Computed values

fcc Ca in Fm-3m by r2SCAN+rVV10 => V/N 42.7 Å^3/atom [expt.: volume 43.93 Å³/atom (298 K, diffraction)]
Mg2HfNi in Cmcm by r2SCAN => V/N 19.2 Å^3/atom
BaCN2 in I4/mcm by r2SCAN => V/N 16.3 Å^3/atom
KInGe4Se6S4 in C2221 by r2SCAN+rVV10 => V/N 29.2 Å^3/atom
Li3Hf7Ir7Cu3Ga3Sb4 in R3 by r2SCAN => V/N 16.6 Å^3/atom
ordered In0.5Ga0.5As in I-42d by r2SCAN => V/N 25.5 Å^3/atom
Cd9Te7Se2 in P-4m2 by r2SCAN+rVV10 => V/N 33.0 Å^3/atom
MgPdIn in F-43m by PBEsol => V/N 20.8 Å^3/atom
Fr6ScSb3 in P21/m by r2SCAN+rVV10 => V/N 48.0 Å^3/atom
K3Ba2La3Pt4Zn4C12 in P3m1 by r2SCAN+rVV10 => V/N 20.5 Å^3/atom
K3Ba70(BO3)24P23 in P-3 by r2SCAN => V/N 22.6 Å^3/atom
In8Ga7Al16IrO48 in P2 by HSE06 => V/N 11.6 Å^3/atom
3R-CuGaO2 by r2SCAN => V/N 10.9 Å^3/atom [expt.: volume 11.32 Å³/atom (diffraction)]
Hg3Cd4Se4S3 in I-4m2 by r2SCAN+rVV10 => V/N 27.1 Å^3/atom
Ge10Si7 in R-3m by HSE06 => V/N 24.9 Å^3/atom
HfNi4Cu in F-43m by r2SCAN => V/N 12.2 Å^3/atom
La3SbS6 in P63 by r2SCAN => V/N 27.9 Å^3/atom
LaAlP2 in Pnma by r2SCAN => V/N 22.8 Å^3/atom
ZrTaRu2SbTe in P-4m2 by r2SCAN => V/N 20.1 Å^3/atom
Ac3Bi2Ga3O12 in Ia-3d by r2SCAN => V/N 15.4 Å^3/atom
Ti2ReRu5Al4 in P-3m1 by r2SCAN => V/N 13.8 Å^3/atom
Sr2InRuO6 in R-3 by r2SCAN => V/N 13.0 Å^3/atom
NiHf(BO3)2 in R-3 by r2SCANh => V/N 9.6 Å^3/atom
CuCrO4 in Imma by r2SCAN+U => V/N 12.0 Å^3/atom